DFT results

Formula  Symmetry  Functional  Remark  Result  measured
Al$_4$Ta$_2$Sc  I4/mmm  SevenNet-0 (machine-learned potential)  -  single-crystal elastic constant C44 19.70 GPa; Poisson's ratio (Voigt–Reuss–Hill average) 0.399; longitudinal sound speed in the polycrystalline material 4.770 km/s; polycrystalline shear wave velocity 1.955 km/s; Debye temperature Θ$_D$ from the average sound velocity 250.7 K  -
AlInScN$_3$  P$\bar{3}$m1  PET-OMAD-S (machine-learned potential)  -  single-crystal elastic constant C44 121.4 GPa; Poisson's ratio (Voigt–Reuss–Hill average) 0.223; longitudinal sound speed in the polycrystalline material 8.029 km/s; polycrystalline shear wave velocity 4.793 km/s; Debye temperature Θ$_D$ from the average sound velocity 717.9 K  -
Au$_2$Hf  I4/mmm  PET-OMAD-S (machine-learned potential)  -  single-crystal elastic constant C44 62.06 GPa; Poisson's ratio (Voigt–Reuss–Hill average) 0.398  -
CuIrZrMg  F$\bar{4}$3m  HISS  -  single-crystal elastic constant C44 72.59 GPa; Poisson's ratio (Voigt–Reuss–Hill average) 0.347; longitudinal sound speed in the polycrystalline material 4.758 km/s; polycrystalline shear wave velocity 2.303 km/s; Debye temperature Θ$_D$ from the average sound velocity 304.4 K  -
Cu5Ge  R32  PET-OMat-S (machine-learned potential)  -  single-crystal elastic constant C44 41.59 GPa; Poisson's ratio (Voigt–Reuss–Hill average) 0.358; longitudinal sound speed in the polycrystalline material 4.551 km/s; polycrystalline shear wave velocity 2.137 km/s; Debye temperature Θ$_D$ from the average sound velocity 309.5 K  -
CaAu2Al  P63/mmc  PET-OMat-S (machine-learned potential)  -  single-crystal elastic constant C44 33.37 GPa; Poisson's ratio (Voigt–Reuss–Hill average) 0.261; longitudinal sound speed in the polycrystalline material 3.262 km/s; polycrystalline shear wave velocity 1.856 km/s; Debye temperature Θ$_D$ from the average sound velocity 221.8 K  -
GaCuAg$_4$As  P4/mmm  SevenNet-0 (machine-learned potential)  doubtful: it relaxed to a cell whose proportions differ from the given one's by over 8%  single-crystal elastic constant C44 20.13 GPa; Poisson's ratio (Voigt–Reuss–Hill average) 0.409; longitudinal sound speed in the polycrystalline material 3.455 km/s; polycrystalline shear wave velocity 1.355 km/s; Debye temperature Θ$_D$ from the average sound velocity 173.6 K  -
MgMoPt6  P4/mmm  EAM (force field)  -  single-crystal elastic constant C44 54.95 GPa; Poisson's ratio (Voigt–Reuss–Hill average) 0.401; longitudinal sound speed in the polycrystalline material 3.871 km/s; polycrystalline shear wave velocity 1.571 km/s; Debye temperature Θ$_D$ from the average sound velocity 212.3 K  -
PbGa$_2$PdCa  I4mm  PET-OMat-S (machine-learned potential)  -  single-crystal elastic constant C44 20.87 GPa; Poisson's ratio (Voigt–Reuss–Hill average) 0.365; longitudinal sound speed in the polycrystalline material 3.228 km/s; polycrystalline shear wave velocity 1.490 km/s; Debye temperature Θ$_D$ from the average sound velocity 176.0 K  -
ZnSr$_2$As$_2$  P3m1  vdW-DF-cx  -  single-crystal elastic constant C44 9.31 GPa; Poisson's ratio (Voigt–Reuss–Hill average) 0.320; longitudinal sound speed in the polycrystalline material 3.706 km/s; polycrystalline shear wave velocity 1.906 km/s; Debye temperature Θ$_D$ from the average sound velocity 207.5 K  -
Al$_3$Ir$_2$Mn  P4/mmm  PET-OMat-S (machine-learned potential)  -  single-crystal elastic constant C44 125.2 GPa; Poisson's ratio (Voigt–Reuss–Hill average) 0.247; longitudinal sound speed in the polycrystalline material 5.282 km/s; polycrystalline shear wave velocity 3.063 km/s; Debye temperature Θ$_D$ from the average sound velocity 426.4 K  -
AlZnCuAg  F$\bar{4}$3m  HSE06  -  single-crystal elastic constant C44 75.80 GPa; Poisson's ratio (Voigt–Reuss–Hill average) 0.353  -
NiFeZr$_4$  P4/mmm  EAM (force field)  -  single-crystal elastic constant C44 75.10 GPa; Poisson's ratio (Voigt–Reuss–Hill average) 0.336; longitudinal sound speed in the polycrystalline material 4.929 km/s; polycrystalline shear wave velocity 2.449 km/s; Debye temperature Θ$_D$ from the average sound velocity 312.2 K  Zr2Ni0.5Fe0.5 (alloy, I4/mcm): Debye temperature 232 K (calorimetric, T^3 term of low-temperature heat capacity in 9 T)
SrPbTeO6  P312  MACE-MPA-0+D3(BJ) (machine-learned potential)  -  single-crystal elastic constant C44 34.02 GPa; Poisson's ratio (Voigt–Reuss–Hill average) 0.295; longitudinal sound speed in the polycrystalline material 4.638 km/s; polycrystalline shear wave velocity 2.499 km/s; Debye temperature Θ$_D$ from the average sound velocity 332.5 K  -
AuLa$_2$Ge  Fm$\bar{3}$m  HSE06  -  single-crystal elastic constant C44 17.35 GPa; Poisson's ratio (Voigt–Reuss–Hill average) 0.366; longitudinal sound speed in the polycrystalline material 3.281 km/s; polycrystalline shear wave velocity 1.508 km/s; Debye temperature Θ$_D$ from the average sound velocity 168.5 K  -
LiSbAs$_2$  I$\bar{4}$2d  MACE-MPA-0 (machine-learned potential)  -  single-crystal elastic constant C44 6.34 GPa; Poisson's ratio (Voigt–Reuss–Hill average) 0.422; longitudinal sound speed in the polycrystalline material 3.218 km/s; polycrystalline shear wave velocity 1.179 km/s; Debye temperature Θ$_D$ from the average sound velocity 133.3 K  -